DFT results

Within HSE06 hybrid DFT, Si2O(BO3)2 [Cm, monoclinic] is found to have a formation energy per atom of -2.71 eV/atom.
Within r²SCAN+rVV10, a (11-20)-oriented Ag5Br2Cl4 surface [R-3m, rhombohedral] is found to have a specific surface energy of 0.26 J m-2.
BiSnSe3 [P21/m] was studied in r²SCAN+rVV10, where its calculated electronic band gap equals 0.00 eV.
HfNb3O6 [R-3, rhombohedral] was studied in r2SCAN meta-GGA, where its formation energy per atom equals -2.89 eV/atom.
Within r2SCAN meta-GGA, a (0001)-oriented VPt3 surface [P63/mmc, hexagonal] is found to have a specific surface energy of 1.74 J m-2.
Within r2SCAN meta-GGA, Be3Ti4N6 [P-6m2, hexagonal] is found to have a mass density of 4.53 g/cm³, a cohesive energy (E_coh) of 6.13 eV/atom and a total density of states (TDOS) at EF of 0.241 per eV per atom.
Within r²SCAN with independent particles and HSE06's gap, where absorption reaches 1 per μm, SbAs9Cl26 [P1, triclinic] (gap: HSE06, wavelength: 589, thickness: 500) is found to have an E(α = 1 μm⁻¹) of 2.25 eV.
a (112)-oriented Ni4SiB surface [P4/nbm, tetragonal] (nonmagnetic calculation) was studied in r2SCAN meta-GGA, where its specific surface energy equals 2.10 J m-2.
Cu4CdSn [P63mc] was studied in r2SCAN meta-GGA, where its bulk elastic modulus equals 115 GPa.
Within r²SCAN+rVV10, AsSF [P212121, orthorhombic] is found to have a mass density of 3.63 g/cm³, a decomposition energy (negative if stable) of 55 meV/atom and a cohesive energy (E_coh) of 3.40 eV/atom.
Within r2SCAN meta-GGA, the (11-20) surface of Mg3N2 [R-3c] is found to have a specific surface energy of 1.69 J m-2.
NaSn2N2 [R-3m, rhombohedral] was studied in r²SCAN+rVV10, where its atomic volume equals 15.5 Å³/atom.
Within r2SCAN meta-GGA, CaLu3CO3 [Pm-3m, cubic] is found to have a smallest principal value of ħω_p of 4.30 eV, a median-to-maximum ratio of the plasma frequencies along the three principal axes of 1, an α_sol (flat surface) of 56 %, a visible light transmission (VLT) at 200 nm film thickness of 4 %, a −ε1/ε2 at 555 nm of 0.00 and a R(555 nm) of 14 %.
NaMnSe2 [R-3m, rhombohedral] was studied in r2SCAN meta-GGA, where its bulk elastic modulus equals 47 GPa.
La3CuO6 [P2/m, monoclinic] was studied in derived from AMSET without the carriers' screening of phonons (r²SCAN's bands fitted to HSE06's, with spin-orbit coupling), and from the phonons' Boltzmann equation (r²SCAN+U), where its p-type zT_max at 600 K with κ_lat extrapolated from 300 K equals 0.040.
Within r2SCAN meta-GGA, MgNi [Fd-3m] (remark: the magnetic order is undecided) is found to have a largest site-resolved magnetic moment of 0.23 Bohr magnetons, a magnetic polarization J of 0.00 T, a magnitude of the spin polarization at the Fermi level of 0.00 % and an energy gain of the FM state over the most stable alternative spin configuration of 0.0 meV per magnetic atom.
Y3NS [C2/m, monoclinic] was studied in GGA-PBEsol, where its magnetic moment equals 0.00 μ_B/atom.
Within HSE06 hybrid DFT, SrCrO4 [I41/a, tetragonal] (temperature: 300) is found to have a κL along c at 300 K (HSE06, phonon BTE) of 1.65 W m⁻¹ K⁻¹.
As measured, TlSb (Pm-3m) has a volume of 28.76 Å³/atom (diffraction). TlSb [Pm-3m] was studied in r²SCAN+rVV10, where its atomic volume equals 28.3 Å³/atom.
NaAgSe2 [C2/m] was studied in HSE06 hybrid DFT, where its calculated electronic band gap equals 0.00 eV.
Within r²SCAN+rVV10, Be2(NH3)B2N2F4 [R3, rhombohedral] is found to have an atomic volume of 10.2 Å³/atom.
Within r2SCAN meta-GGA, Cu9Be4AuSi4B2S20 [P1, triclinic] is found to have an atomic volume of 16.3 Å³/atom.
a (201)-oriented Li2Cu7V3Te12 surface [Cmm2, orthorhombic] was studied in r2SCAN meta-GGA (remark: may be polar), where its specific surface energy equals 0.33 J m-2.
Within r2SCAN meta-GGA, Li3Zr2NbIrPt2Ga3 [Imm2, orthorhombic] is found to have a modulus of rigidity of 75 GPa and an E of 194 GPa.